DFT results

crystal  space group  case  measured  theory  remark  result
Y₂CoAl  P4/mmm  substitutional Sn on the Al site (SnAl), 1 in 8  -  BEEF-vdW  -  density of states within about 0.4 eV of the Fermi level 0.559 states/eV per atom; spin polarisation near the Fermi level 9.96 %; net spin moment of the cell 5.81 μB; largest spin moment on one atom 1.234 μB
Hf₃Co₃Ga  Cmcm  substitutional Si on the Ga site (SiGa), 1 in 6  -  r2SCAN+SOC  -  density of states within about 0.4 eV of the Fermi level 0.773 states/eV per atom
ε-diiron nitride  P-31m  -  Fe2N (Pbcn): ordered moment 0.06 μB (for Fe, average moment per Fe)  r2SCAN  -  density of states within about 0.4 eV of the Fermi level 0.559 states/eV per atom; spin polarisation near the Fermi level -8.85 %; largest spin moment on one atom 3.097 μB
beta-manganese dioxide  -  substitutional Cr on the Mn site (CrMn), 1 in 8  -  PBEsol  -  density of states within about 0.4 eV of the Fermi level 0.294 states/eV per atom; spin polarisation near the Fermi level -18.78 %; net spin moment of the cell 1.345 μB; largest spin moment on one atom 2.160 μB
Hf₆NbC₄N₃  Cm  neutral N vacancy defect (VN) (site 2 of 3), 42-atom cell  -  r2SCAN  -  density of states within about 0.4 eV of the Fermi level 0.197 states/eV per atom
Ca₄Pt₂Pd  R-3m  -  -  HISS+SOC  -  density of states within about 0.4 eV of the Fermi level 0.281 states/eV per atom
Ca₃Ir₂Zn₃  Cmcm  -  -  PBEsol  -  density of states within about 0.4 eV of the Fermi level 0.402 states/eV per atom; shear modulus (Hill average) 24.52 GPa; Young's modulus (Hill average) 64.71 GPa; Poisson's ratio (Hill average) 0.320; longitudinal speed of sound in a polycrystal 3.612 km/s; transverse speed of sound in a polycrystal 1.861 km/s
YNi₂Zn₃  P6/mmm  substitutional Sr on the Y site (SrY), 1 in 6  -  r2SCAN+SOC  -  density of states within about 0.4 eV of the Fermi level 0.558 states/eV per atom
BaLaMn₂S₅  P4/mmm  substitutional I on the S site (IS) (site 2 of 2), 1 in 20  -  HSE06  not the ground state; doubtful  density of states within about 0.4 eV of the Fermi level 0.088 states/eV per atom
Ta₂W₂Se₇Te  Pm  substitutional Nb on the Ta site (NbTa) (next to 6 Se), 25% Nb  -  LDA  -  density of states within about 0.4 eV of the Fermi level 0.490 states/eV per atom
VRh₃  Pm-3m  substitutional Nb on the vanadium site (Nb_V), 1 in 8  -  HSE06  -  density of states within about 0.4 eV of the Fermi level 0.423 states/eV per atom
Pt₇Ag₅  C2/m  neutral Pt vacancy defect (VPt) (next to 6 Ag and 6 Pt), 36-atom cell  -  MS1  -  density of states within about 0.4 eV of the Fermi level 0.717 states/eV per atom
Y₂ZnGa₃  P3m1  -  -  PBEsol  doubtful: it relaxed to a cell whose proportions differ from the given one's by over 8%  density of states within about 0.4 eV of the Fermi level 0.438 states/eV per atom
W₂TiSi₂C₅  R3m  -  -  HSE06  -  density of states within about 0.4 eV of the Fermi level 0.274 states/eV per atom
HfPTe  C2/m  -  -  PBEsol  -  density of states within about 0.4 eV of the Fermi level 0.150 states/eV per atom
Pd₆InSb  P-6m2  neutral Pd vacancy defect (VPd) (site 1 of 2), 24-atom cell  -  rev-vdW-DF2  -  density of states within about 0.4 eV of the Fermi level 0.463 states/eV per atom
TaV₂ Laves phase  Fd-3m  substitutional Ag on the vanadium site (Ag_V), 1 in 16  -  HSE06  -  density of states within about 0.4 eV of the Fermi level 0.474 states/eV per atom
Sc₄AsTe₃  I4/mmm  substitutional P on the Te site (PTe) (site 1 of 2), 1 in 12  -  PBEsol  -  density of states within about 0.4 eV of the Fermi level 0.551 states/eV per atom
SrMg₆La₅  C2/m  -  -  TASK  -  density of states within about 0.4 eV of the Fermi level 0.906 states/eV per atom
Ag₄Zn₃  I4/mmm  neutral Ag vacancy defect (VAg) (site 1 of 2), 35-atom cell  -  r2SCAN  doubtful  density of states within about 0.4 eV of the Fermi level 0.279 states/eV per atom
Sc₅SiTe₅  P-1  neutral Sc vacancy defect (VSc) (site 2 of 3), 33-atom cell  -  HSE06  -  density of states within about 0.4 eV of the Fermi level 0.086 states/eV per atom
Ta3MoSi2  Fmm2  -  -  BEEF-vdW  -  density of states within about 0.4 eV of the Fermi level 0.695 states/eV per atom
MgLa2Cu4Si3  C222  Zn substituting for Si (5-fold site), 1 in 9  -  HSE06  -  density of states within about 0.4 eV of the Fermi level 0.372 states/eV per atom
Sr4Zn  I4/mmm  Cu substituting for Zn, 1 in 5  -  PBEsol  -  density of states within about 0.4 eV of the Fermi level 1.086 states/eV per atom
Mg₂NiIn₈  P4/mmm  neutral C interstitial (Cᵢ), 33-atom cell  -  HSE06  -  density of states within about 0.4 eV of the Fermi level 0.349 states/eV per atom
hafnium nitride (HfN)  P6₃/mmc  substitutional O on the N site (ON), 1 in 24  -  PBEsol  -  density of states within about 0.4 eV of the Fermi level 0.249 states/eV per atom
Mg₄Ir₂GeSi  P-6m2  substitutional As on the Ge site (AsGe), 1 in 4  -  PBEsol  -  density of states within about 0.4 eV of the Fermi level 0.230 states/eV per atom
PdCu₂  I4/mmm  neutral Cu-on-Pd antisite (CuPd), 27-atom cell  -  PBEsol  -  density of states within about 0.4 eV of the Fermi level 0.308 states/eV per atom
Mo₂V₂S₅Te₃  P3m1  neutral Te vacancy defect (Va_Te) (site 1 of 3), 36-atom cell  -  r2SCAN  -  density of states within about 0.4 eV of the Fermi level 0.334 states/eV per atom; spin polarisation near the Fermi level -2.06 %; net spin moment of the cell 6.02 μB; largest spin moment on one atom 1.148 μB
Ti3C2Si  P63/mmc  Sn substituting for Si, 1 in 8  -  HSE06  -  density of states within about 0.4 eV of the Fermi level 0.253 states/eV per atom
iron tetranitride (FeN₄)  P-1  substitutional C on the N site (CN) (3-fold site), 1 in 28  -  r2SCAN+rVV10  -  density of states within about 0.4 eV of the Fermi level 0.175 states/eV per atom; spin polarisation near the Fermi level -19.07 %; net spin moment of the cell 1.026 μB; largest spin moment on one atom 0.796 μB
MgSc2TaN4  P2/m  Mo substituting for Ta, 1 in 4  -  r2SCAN+SOC  -  density of states within about 0.4 eV of the Fermi level 0.166 states/eV per atom